At the PBE+D3 level, europium iron garnet (Eu3Fe5O12) shows a net spin moment of 0.7 μB/atom. Experiment gives it a saturation moment per atom of 0.139 μB (garnet, 0 K).
According to HSE06, LiBaB9O15 [R-3c] has a cell length a of 11.056 Å and a lattice constant c of 17.070 Å. Measurements on LiBaB9O15 (R-3c) find a = 10.982, c = 17.067 Å (diffraction).
According to PBE0, rutile-type manganese difluoride (remark: without LO-TO splitting) has a highest optical phonon frequency at Γ of 472 cm^-1. In the lab, MnF2 (P42/mnm) shows a highest zone-centre phonon of 476 cm⁻¹ (rutile, single crystal, 298 K, B2g, highest Raman-active mode; infrared modes not listed, Raman scattering).
At the HSE06+D3 level, KTP-type rubidium titanyl arsenate shows a heat of formation of -2.3 eV atom⁻¹.
According to MS2, CrF3 [R-3c] has a spin moment per Cr atom of 2.35 μB. As measured, it has an ordered moment of 3 μB (rhombohedral VF3 type, for Cr, neutron diffraction).
At the BEEF-vdW level, gamma-CuI [F-43m] shows an elastic stiffness c33 of 42.6 GPa, an elastic stiffness c44 of 19.2 GPa and an elastic stiffness c66 of 19.2 GPa. As measured, it has a C44 of 18.2 GPa (sphalerite).
At the vdW-DF-cx level, orthorhombic VNa3B6O13 [P2_12_12_1] shows a cell length a of 7.697 Å, a b lattice parameter of 10.222 Å and a lattice constant c of 12.507 Å. In experiments on it, a = 7.736, b = 10.188, c = 12.57 Å (273 K, diffraction, on the paper's own axes).
At the rev-vdW-DF2 level, monoclinic Pb5S2I6 [C2/m] shows a V/N of 36 A^3/atom. In the lab, it shows a volume of 35.26 Å³/atom (diffraction).
At the r2SCAN level, spinel cobalt chromite shows a V/N of 10 A^3/atom. When it is measured, the volume is 10.34 Å³/atom (diffraction).
According to mTASK, orthorhombic GaCd2AgS4 [Pmn2_1] (on the r2SCAN structure) has a theoretical direct band gap of 2.84 eV. Experiment gives GaCd2AgS4 (Pmn21) an optical gap of 2.15 eV (orthorhombic, 300 K).
According to PBE+D3, monoclinic lithium trivanadate [P2_1/m] has a top Γ-point phonon frequency ν_max with the long-range dipole-dipole (LO-TO) correction of 1036 cm^-1.
At the RPBE level, skutterudite cobalt triarsenide [Im-3] shows an orientation-averaged shear modulus G of 80.6 GPa, an isotropic Young's modulus of 193 GPa, a polycrystalline Poisson's ratio ν of 0.197, an elastic stiffness c11 of 228 GPa, an elastic stiffness c12 of 45.0 GPa and an elastic stiffness c13 of 45.0 GPa.